Computed values

| Compound | Symmetry | Case | Theory | Remark | Result | measured |
|---|---|---|---|---|---|---|
| TlSbF6 | R-3, no. 148 | - | MS2 | - | theoretical E_gap 4.51 eV | - |
| MnCu2I4 | Fmm2, no. 42 | on the lattice of Cu2CoI4 | DFT (r2SCAN) | doubtful | electron effective mass m* 2.31 m_e | - |
| WOBr4 | I4, no. 79 | -0.75% biaxial strain in the (001) plane | GLLB-SC | - | direction-averaged hole mass m_h (harmonic mean) 0.822 m_e | - |
| Sn3Re2Te10 | P-3m1, no. 164 | - | BEEF-vdW | - | electronic density of states near the Fermi level (within about 0.4 eV) 0.847 states/eV per atom | - |
| Mg2Ca6CN | P4/mmm, no. 123 | at 0.5 GPa | DFT (r2SCAN) | - | volumetric strain -1.171 % | - |
| BiAs2Te3 | P-3m1, no. 164 | - | rev-vdW-DF2 | - | calculated density 7.022 g/cm³; mean NN distance 2.928 angstrom; a-axis length 4.184 angstrom; c 23.14 angstrom; mean first-shell distance at the As site 2.863 angstrom | - |
| Sn8PdCuLa4 | Cm, no. 8 | - | DFT-PBEsol | - | mean atomic volume 26.0 A^3/atom | - |
| ordered Sn0.5Ge0.5AlP2 | Amm2, no. 38 | Amm2 order with 100% unlike pairs | DFT-PBEsol | - | theoretical E_gap 0.00 eV | - |
| B2 AlIr | Pm-3m, no. 221 | +1.5% uniaxial strain along [001] | MS2 | - | mean atomic volume 13.4 A^3/atom | - |
| Sn2P2O7 | P21/c | on the lattice of Cu2P2O7 | DFT (r2SCAN) | - | direction-averaged hole mass m_h (harmonic mean) 0.977 m_e | - |
| RuCoCe2Si2 | P-4m2, no. 115 | - | DFT (r2SCAN) | - | electronic density of states near the Fermi level (within about 0.2 eV) 0.833 states/eV per atom; spin polarization ratio near the Fermi energy 50.91 %; maximum local spin moment 0.879 Bohr magnetons | - |
| B2 GaCo | - | +3.6% uniaxial strain along [001] | r2SCAN-L | - | theoretical E_gap 0.00 eV | - |
| SrLi2Au2Al2 | R-3m | - | WC | - | electronic density of states near the Fermi level (within about 0.2 eV) 0.464 states/eV per atom | - |
| SnIn3Cu8 | R3m, no. 160 | - | DFT (r2SCAN) | - | E_f 0.00 eV/atom | - |
| ordered Cd0.375Hg0.625O | P1, no. 1 | at 8 GPa | r2SCAN+D3(BJ) | doubtful | electron effective mass m* 2.60 m_e | - |
| RbLaS2 | R-3m | - | DFT-PBEsol | - | theoretical E_gap 2.51 eV | RbLaS2 (R-3m): optical gap 3.84 eV (at room temperature, from photoluminescence excitation spectra, on an Eu-doped single crystal) |